DFT results

At the r2SCAN+rVV10 level, r-BN (R3m) (at 4.5 GPa) (remark: doubtful: two programs disagree under rev-vdW-DF2) shows a mean lattice thermal conductivity at 300 K of 354.2 W/(m K), a lattice thermal conductivity across the c axis at 300 K of 516.3 W/(m K) and a mean lattice thermal conductivity at 300 K with a single isotope of each element of 418.4 W/(m K). Experimentally, BN (P63/mmc) at ambient pressure has a thermal conductivity of 420 W/(m K) (in the basal plane, 295 K, time-domain thermoreflectance). Experimentally, BN (zinc blende, F-43m) at ambient pressure has a thermal conductivity of 7.4 W/(cm K), or 740 W/(m K) (300 K, highest experimentally achieved).
At the PBEsol level, Cd2MgZn3Te6 (P1) shows a mean electron effective mass of 0.09 electron masses.
At the PET-MAD-S 1.6 (machine-learned potential) level, MgCd2Sc6Zn3 (Cmmm) shows a formation energy of -0.34 eV per atom.
At the HSE06 level, MnPb2 (I4/mcm) (remark: not the ground state) shows a net magnetic moment of 1.45 μB per atom.
At the r2SCAN+D4 level, Na4Be4AsP3 (I4mm) (at 3 GPa) (remark: without LO-TO splitting) shows a highest zone-center phonon frequency of 610 cm⁻¹.
At the LDA level, ordered AlP0.5Sb0.5 (Pmc21) (at 6 GPa) shows a volume of 22.5 Å³ per atom.
According to r2SCAN+SOC, GaSiSb (P-3m1) has a formation energy of -0.01 eV per atom.
At the LDA level, In8P4As3Sb (P3m1) shows a formation energy of -0.17 eV per atom.
At the rVV10 level, SiH3Br (Cmc21) (at 4 GPa) (remark: without LO-TO splitting) shows a highest zone-center phonon frequency of 2297 cm⁻¹.
At the PET-MAD-S 1.6 (machine-learned potential) level, RbCsCaH4 (I4mm) shows a shear modulus (Hill average) of 13.98 GPa, a Young's modulus (Hill average) of 32.95 GPa, an elastic constant C11 of 42.12 GPa, an elastic constant C12 of 6.03 GPa, an elastic constant C13 of 6.23 GPa and an elastic constant C33 of 33.26 GPa.
According to HSE06, Co2N (Pnnm) (+1.8% shear strain between [001] and [100]) has a lowest optical phonon at the zone centre (negative if imaginary) of 152.2 cm⁻¹.
At the MS1 level, Au5Al (P4/mmm) shows a formation energy of -0.22 eV per atom.
At the PBEsol level, Ca2LaSc (P4mm) (remark: doubtful) shows a resistivity at 300 K of 84.5 μΩ cm.
According to HSE06, KMgP (P4/nmm) has a theoretical band gap of 2.54 eV.
At the rSCAN level, FeV (Pm-3m) (-1% biaxial strain in the (001) plane) (remark: doubtful) shows a net magnetic moment of 0.39 μB per atom. Experiment gives unstrained FeV (Pm-3m) a net moment of 0.41 μB/atom (roughly).
At the HSE06 level, CsMgBeCl5 (P1) shows a volume of 30.8 Å³ per atom.
At the WC level, Sc2FeCuCo4C2 (I4/mmm) (at 8 GPa) shows a density of states within about 0.2 eV of the Fermi level of 0.582 states/eV per atom.
According to r2SCAN+rVV10, TeSbI (P3m1) has a volume of 36.5 Å³ per atom. When TeSbI (C2/m) is measured, the volume is 34.63 Å³/atom (diffraction).
According to N12, Ti3Pd5 (P4/mmm) has a density of states within about 0.2 eV of the Fermi level of 0.761 states/eV per atom.
At the SOGGA11 level, SnSi6C (Pm) shows a formation energy of 0.18 eV per atom.
At the B3LYP level, Cd2STe (P-4m2) (+2.4% uniaxial strain along [100]) shows a theoretical smallest direct gap of 1.537 eV.
At the GAM level, PtPd2NiGe2 (P-4m2) shows a formation energy of -0.47 eV per atom.
At the MACE-MPA-0 (machine-learned potential) level, In3AlPAs3 (R3m) (-1.5% uniaxial strain along [1-100]) shows an energy relative to the unstrained cell of 1.275 meV/atom and a uniaxial stress, positive in tension of -0.991 GPa.
At the B3PW91 level, AlRhF6 (R-3) (-1.5% uniaxial strain along [1-100]) shows a theoretical band gap of 4.54 eV.